Computed values

Q: What does r2SCAN give for Hf1 Rh1 [Cmcm] (ISPIN = 1)?
A: The energy of formation is -0.90 eV per atom.
In the lab, Hf1 Rh1 (Pm-3m) shows a formation enthalpy of -191.6 kJ/mol, or -0.9929 eV/atom (experimental value quoted from Topor and Kleppa).

Task: estimate the r2SCAN result for Li1 Nb1 O8 Ta2 [Cmmm].
Answer: energy of formation -2.74 eV per atom

Q: What does r2SCAN give for F1 Mo1 Ni1 O4 Rb1 [C2/c]?
A: The energy of formation is -2.11 eV per atom.

Q: What does r²SCAN+U give for Ba1 Co1 In1 O4 [P21]?
A: The energy of formation is -1.98 eV per atom.

Task: estimate the r2SCAN result for O2 Sc2 Sr1 [I4/mmm].
Answer: energy of formation -2.50 eV per atom

Q: What does r2SCAN give for Ga2 Pt1 [Pnma]?
A: The energy of formation is -0.52 eV per atom.

Q: What does r²SCAN+rVV10 give for Bi3 Sc1 Sn2 [P3m1]?
A: The energy of formation is -0.25 eV per atom.

Q: What does r2SCAN give for Fe2 Ge2 N6 Ra3 Ti2 Zr1 [P4/nmm]?
A: The energy of formation is -1.02 eV per atom.

Q: What does r²SCAN+U give for alpha-Cu2V2O7?
A: The energy of formation is -1.78 eV per atom.

Task: estimate the r2SCAN result for Hf1 Ta2 W4 [P1].
Answer: energy of formation -0.07 eV per atom

Task: estimate the r²SCAN+rVV10 result for Mn2Rh2S5 [R3m].
Answer: energy of formation -0.80 eV per atom

Q: What does r2SCAN give for TaPt2B [P-1]?
A: The energy of formation is -0.60 eV per atom.

Q: What does r2SCAN give for Cu3 O8 P2 [P21/c]?
A: The energy of formation is -1.62 eV per atom.
Measurements on Cu3 O8 P2 (P-1) find a formation enthalpy of -1.779 eV/atom (298 K).

Q: What does r2SCAN give for Co1 Si2 Ta1 [Pnma]?
A: The energy of formation is -0.51 eV per atom.

Q: What does r2SCAN give for C1 Sn5 [Pmma]?
A: The energy of formation is 0.08 eV per atom.

Task: estimate the r2SCAN result for Fe1 Ni2 Si3 [Pnma].
Answer: energy of formation -0.38 eV per atom

Task: estimate the r2SCAN result for C1 Ca3 Se1 [Imm2].
Answer: energy of formation -0.85 eV per atom

Task: estimate the r2SCAN result for BaCr2SnS5 [P-1].
Answer: energy of formation -1.23 eV per atom

Q: What does r2SCAN give for Hf2Re5Al3 [R-3m]?
A: The energy of formation is -0.11 eV per atom.

Q: What does r²SCAN+U give for CoCrO4H2 [R-3m]?
A: The energy of formation is -1.54 eV per atom.

Q: What does r2SCAN give for Ba3ZnTiN4 [Pnna] (no spin)?
A: The energy of formation is -1.01 eV per atom.

Task: estimate the r²SCAN+rVV10 result for Pd5 Te3 [Cmcm].
Answer: energy of formation -0.27 eV per atom

Q: What does r2SCAN give for YIn3N4 [Pmn21]?
A: The energy of formation is -0.53 eV per atom.

Q: What does r²SCAN+rVV10 give for La2ZnRhSe6 [P1]?
A: The energy of formation is -1.43 eV per atom.